Simulation summary

compound; symmetry; system; theory; remark; volume [Å³ per atom]; experiment
La6C2InSb; Fm-3m; -; HSE06; -; 28.4; -
AmNTe; P4/nmm; -; r²SCAN+D3(BJ); -; 19.7; -
Co9ZnGa2; P4/mmm, no. 123; P = 8 GPa; GAM; -; 11.2; -
Nb2VNi; Ama2, no. 40; +0.8% strain applied along the [010] axis; PBEsol; -; 14.8; -
ordered Sn0.5Ge0.5Se; Imma, no. 74; -; PBEsol; -; 23.8; -
MoSn2S4Se2; C2/m, no. 12; +1% (001) biaxial strain; r²SCAN+rVV10; -; 23.2; -
PtAgCuAl; Pmmm, no. 47; +1.6% (001) biaxial strain; EAM (force field); doubtful: it relaxed to a cell whose proportions differ from the given one's by over 8%; 14.8; -
ScNi2Si3; I4/mmm, no. 139; -; r2SCAN; -; 14.1; -
lead zirconate; Amm2, no. 38; -; r2SCAN; -; 14.7; volume = 14.36 Å³/atom (diffraction)
cubic antiperovskite Sr3SnO; -; -2% (001) biaxial strain; LDA; -; 24.6; -
LaAuCu4; F-43m; -; PBEsol; -; 15.4; -
HfCoNiSi2; Cccm, no. 66; +1.2% (001) biaxial strain; MACE-MPA-0 (machine-learned potential); -; 13.8; -
Hg2GeSiAs4; P1, no. 1; -; PBEsol; -; 24.9; -
WAu2Ni2; C2/m, no. 12; -; PBEsol; -; 14.0; -
Ta3Mo5; R32, no. 155; -; PBEsol; -; 16.4; -
ordered Hf0.2Zr0.8N; I4/mmm, no. 139; +0.75% (110) biaxial strain; PET-OMat-S (machine-learned potential); -; 12.2; -
V4Ru8Ga3Si; Pmmm; -; PBEsol; -; 13.1; -
Sr5B3O9F; Cm, no. 8; -; r2SCAN; -; 14.8; Sr5B3O9F (Pnma): volume = 13.86 Å³/atom (diffraction)
Li3AgH4Se4; P2; -; PET-OMAD-S (machine-learned potential); doubtful: it relaxed to a cell whose proportions differ from the given one's by over 8%; 17.7; -
Ag3Au5Al6; Amm2, no. 38; P = 10 GPa; PBEsol; -; 15.1; -
SiGe2P4; P21/m, no. 11; -; PBEsol; -; 22.4; -
AgRbLi2Te2; P4mm, no. 99; -; r2SCAN; -; 29.6; -
NaLi3Au4Br8; R-3m, no. 166; -1.2% (0001) biaxial strain; PBEsol; -; 27.1; -
Ca4Ir2TiPtN4; Fmmm, no. 69; -; PET-OMat-S (machine-learned potential); -; 16.6; -